Calculated properties

4H-zinc(II) sulfide (P6$_{3}$mc), pressurized to 7.5 GPa; Stillinger-Weber (force field); volume per atom 19 Å³ per atom; vs experimental value: ZnS (4-layer polytype, P63mc) at ambient pressure: volume 19.81 Å³/atom (diffraction)
HgSbP (R3m); DFT (LDA); computed VBM–CBM gap 0.0 eV
Rh3Al2In (P4/mmm); DFT-PBEsol; formation energy from the elements -0.9 eV atom⁻¹
barium nickel germanide (Ba$_{2}$NiGe) (R3m); DFT-HSE06; N(E) within ~0.2 eV of E$_{F}$ 0.415 states/eV per atom; average v$_{F}$ 3.983 10⁵ m/s
indium yttrium telluride (InYTe$_{2}$) (R3m); DFT-HSE06; volume per atom 35 Å³ per atom
PdTeO$_{4}$ (C2/c); PET-OMAD-S (machine-learned potential); bulk modulus K 35 GPa
Bi4S4Br2ICl (Fmm2); rVV10 (remark: doubtful: it relaxed to a cell whose proportions differ from the given one's by over 8%); m$_{e}$* 0.19 m_e
Y$_{2}$CuZn intermetallic (P4/mmm); DFT-HSE06; single-crystal elastic constant C13 43.29 GPa; single-crystal elastic constant C33 105.7 GPa; single-crystal elastic constant C44 38.60 GPa; Hill-averaged Poisson ratio 0.260; v$_{L}$ (polycrystal) 4.439 km/s; isotropic aggregate V$_{S}$ 2.530 km/s
zirconium niobium carbide (ZrNb$_{3}$C$_{3}$) (R3m); r2SCAN+SOC; formation energy from the elements -0.7 eV atom⁻¹
rubidium sodium lithium sulfide (RbNaLi$_{2}$S$_{2}$) (P4mm); DFT-PBEsol; single-crystal elastic constant C13 16.58 GPa; single-crystal elastic constant C33 30.93 GPa; single-crystal elastic constant C44 9.23 GPa; Hill-averaged Poisson ratio 0.263; v$_{L}$ (polycrystal) 4.269 km/s; isotropic aggregate V$_{S}$ 2.423 km/s
cadmium mercury telluride (Cd$_{3}$HgTe$_{4}$) (P$\bar{4}$3m); DFT-r2SCAN; volume per atom 35 Å³ per atom
TiPt2S3Se3 (Cm), -2.25% biaxial strain in the (001) plane; rVV10; computed smallest direct gap 0.412 eV
MgY2Cu (P4mm), on the lattice of MgY2Ag; N12; magnetization M 0.0 μ_B/atom
Gd$_{3}$Te$_{2}$Se (P$\bar{3}$m1); DFT-HSE06 (remark: not the ground state; without LO-TO splitting); highest optical phonon frequency at Γ 187 cm-1
Mo$_{2}$SSe$_{2}$Te (R3m); rVV10; m$_{e}$* 0.71 m_e
Au$_{3}$AgZn$_{4}$ intermetallic (R$\bar{3}$m), +3.38% shear, axes [0001] and [11$\bar{2}$0]; HSE03; N(E) within ~0.2 eV of E$_{F}$ 0.222 states/eV per atom; energy relative to the unstrained structure 1.429 meV per atom; shearing stress 0.847 GPa
BaIr (R-3m); BEEF-vdW; volume per atom 38 Å³ per atom
ZnHgCd$_{2}$STe$_{3}$ (Amm2); Stillinger-Weber (force field); isotropic shear modulus μ (Hill approximation) 20.48 GPa; Young's modulus (Voigt–Reuss–Hill average) 54.08 GPa; maximum zone-centre vibrational frequency of the computational cell 377.0 cm-1; alloy formation enthalpy from the Amm2 parent compounds Cd$_{3}$ZnSTe$_{3}$ and Hg$_{3}$ZnSTe$_{3}$ -3.894 meV per atom; Hill-averaged Poisson ratio 0.321; v$_{L}$ (polycrystal) 3.507 km/s
Pt$_{3}$AuInSn intermetallic (P3m1); N12; formation energy from the elements -0.4 eV atom⁻¹
TiZnGa intermetallic (P$\bar{6}$m2); DFT-r2SCAN; lowest zone-center optical phonon frequency (negative if imaginary) 85.17 cm-1; ρ$_{ph}$(300 K) in the ab plane 62.27 μΩ-cm; phonon resistivity ρ$_{ph}$ parallel to c at T = 300 K 16.69 μΩ-cm; electron-phonon coupling constant λ 0.261; average distance an electron travels between collisions at 300 K 7.157 nm
GaB2N2P (I-4m2); SevenNet-0 (machine-learned potential) (remark: doubtful: it relaxed to a cell whose proportions differ from the given one's by over 8%); single-crystal elastic constant C44 76.19 GPa; Hill-averaged Poisson ratio 0.321; calculated Vickers hardness (empirical relation) 10.18 GPa; v$_{L}$ (polycrystal) 7.649 km/s; isotropic aggregate V$_{S}$ 3.926 km/s; elastic-constant Debye temperature T$_{D}$ 617.8 K
CoPtSi4 (P4/mmm); BLYP; formation energy from the elements -0.2 eV atom⁻¹
CdCu$_{2}$GeSe$_{3}$Te (Cm), uniaxial [010] strain of +1%; DFT-HSE06 (remark: doubtful: the k-points may have missed a band edge, or a crossing of bands); computed VBM–CBM gap 0.8 eV
tantalum tungsten tin sulfide (Ta$_{2}$WSnS$_{8}$) (P3m1); DFT (LDA); formation energy from the elements -1.0 eV atom⁻¹